Computed values

We ran optB88-vdW on Fe4ZrHf (space group P-3m1) and found that its density of states within about 0.4 eV of the Fermi level is 0.892 states/eV per atom, its spin polarisation near the Fermi level is -10.89 % and its largest spin moment on one atom is 1.883 μB. We ran HSE06 on SnSc3O2 (space group P6_3/mmc) (strained +1.5% in shear between [0001] and [1-100]) and found that its density of states within about 0.4 eV of the Fermi level is 0.362 states/eV per atom, its energy relative to the unstrained cell is 0.836 meV/atom and its shear stress is 1.257 GPa. When AuMn3Nb2 (space group P6_3/mmc) is calculated with r2SCAN, the density of states within about 0.4 eV of the Fermi level is 0.875 states/eV per atom, the shear modulus (Hill average) is 98.44 GPa, the Young's modulus (Hill average) is 260.1 GPa, the elastic constant C11 is 393.5 GPa, the elastic constant C12 is 163.2 GPa and the elastic constant C13 is 176.3 GPa. We ran r2SCAN on GaCdPd10As2 (space group Pmmm) ((100) plane strained biaxially by -1%) and found that its density of states within about 0.4 eV of the Fermi level is 0.297 states/eV per atom, its energy relative to the unstrained cell is 1.908 meV/atom and its mean in-plane stress, positive in tension is -1.925 GPa. When V5Te8 (space group C2/m) is calculated with PBEsol, the density of states within about 0.4 eV of the Fermi level is 0.766 states/eV per atom, the spin polarisation near the Fermi level is 33.71 % and the largest spin moment on one atom is 1.632 μB. We ran r2SCAN on Au7Ni2Sn2Sb (space group P-3m1) (at 12 GPa) and found that its density of states within about 0.4 eV of the Fermi level is 0.351 states/eV per atom. When Pd2Ti2ZrHf (space group I4/mmm) (I4/mmm atomic arrangement with 80% mixed pairs) is calculated with r2SCAN, the density of states within about 0.4 eV of the Fermi level is 0.703 states/eV per atom and the energy relative to the I4/mmm order with 100% unlike pairs is 0.113 meV/atom. We ran PBEsol on FeCr2S4 (iron chromium sulfide) (space group Fd-3m) (remark: not the ground state) and found that its density of states within about 0.4 eV of the Fermi level is 0.843 states/eV per atom, its spin polarisation near the Fermi level is -24.70 % and its largest spin moment on one atom is 2.623 μB. As measured, it has an ordered moment of 3.69 μB (for Fe, at 4 K, by neutron diffraction, on a powder).